DFT results

PBE+D3(BJ) run on B2 AgMg, (001) biaxial strain, ε = +3% (remark: doubtful: the k-mesh, or the interpolation on it, may be too coarse) finished: atomic volume = 17.9 Å3/atom; vs measured: unstrained AgMg (Pm-3m): volume = 16.85 Å³/atom (diffraction)
DFT-PBE run on B32 GaLi finished: ⟨vF⟩ = 6.152 10⁵ m/s
PBE+SOC run on Au in Fm-3m finished: electronic density of states near the Fermi level (within about 0.2 eV) = 0.296 states/eV per atom, ⟨vF⟩ = 13.01 10⁵ m/s
DFT-PBEsol run on tetragonal BeCd2SeTe2 in #119 finished: effective mass of electrons = 0.11 m0